DFT results

In the lab, unstrained Si3N4 (Fd-3m) shows a band gap of 4.85 eV (powder, soft X-ray emission and absorption). GGA-PBE predicts that γ-trisilicon tetranitride in Fd-3m, No. 227 ([001]–[110] shear strain: +1.8%) has a calculated direct band gap of 3.158 eV.
MACE-MPA-0 (machine-learned potential) gives Cr2WMoN4 in P-3m1 (P3m1 order with 18% unlike pairs) a relative energy taking the P3m1 atomic ordering with 9% unlike-species pairs as zero of 10.68 meV per atom.
Measurements on Ge (Fd-3m) find a shear modulus of 56.4 GPa (treated as isotropic solid), a Young's modulus of 138 GPa, a Poisson's ratio of 0.207 (isotropic average of measured elastic constants) and a longitudinal speed of sound of 5400 m/s. Measurements on Ge (diamond, Fd-3m) find a Knoop hardness of 800 kgf/mm² (298 K). GFN1-xTB (tight binding) gives hexagonal-diamond Ge in P63/mmc a G<sub>H</sub> of 30.05 GPa, a Young's modulus (Voigt–Reuss–Hill average) of 78.82 GPa, a relative energy vs. the P43212 polymorph of -150.7 meV per atom, a VRH Poisson's ratio of 0.312, an empirically estimated Vickers hardness of 4.537 GPa and a polycrystalline P-wave velocity of 4.709 km s⁻¹.
MACE-MPA-0 (machine-learned potential) predicts that Al<sub>3</sub>P<sub>2</sub>As in P-3m1, No. 164 (biaxially strained by +2% in the (0001) plane) has a strain energy E<sub>s</sub> of 6.497 meV per atom and an average in-plane stress (σ<sub>xx</sub> + σ<sub>yy</sub>)/2 (tensile > 0) of 3.044 GPa.
GGA-PBE predicts that VCr<sub>2</sub>AlO<sub>6</sub> in R3, No. 146 (biaxially strained by +1% in the (0001) plane) (remark: not the ground state) has a length of lattice vector a of 5.034 Å, a c-axis length of 13.44 Å, a ρ of 4.692 g cm⁻³, a mean NN distance of 1.951 Å, a min. Cr–1NN distance of 1.984 Å and a distance from Cr to its farthest first-shell neighbor of 2.053 Å.
GGA-PBEsol predicts that AgAuCuSn in P3m1, No. 156 has an atomic volume of 19.2 Å^3/atom.
Measurements on BN (P63mc) find a = 2.55, c = 4.215 Å (wurtzite (B4), X-ray powder diffraction) and a density of 3.48 g/cm³ (wurtzite, 300 K). DFT-LDA predicts that w-boron nitride in P6<sub>3</sub>mc, No. 186 has a length of lattice vector a of 2.527 Å, a c-axis length of 4.181 Å, a ρ of 3.565 g cm⁻³, a mean NN distance of 1.551 Å, a min. N–1NN distance of 1.551 Å and a distance from N to its farthest first-shell neighbor of 1.565 Å.
PBEsol+U gives ordered Ba<sub>0.5</sub>Sr<sub>0.5</sub>TiO<sub>3</sub> in R3m, No. 160 (biaxially strained by +2% in the (0001) plane, cell otherwise fixed) a CBM effective mass of 1.29 m₀.